How well do first-principles methods describe C7H10BrNO4S (P-1)?

Volume: calculated: r2SCAN+rVV10 10.06 Å³/atom | experiment: 10.61 Å³/atom (298 K, diffraction)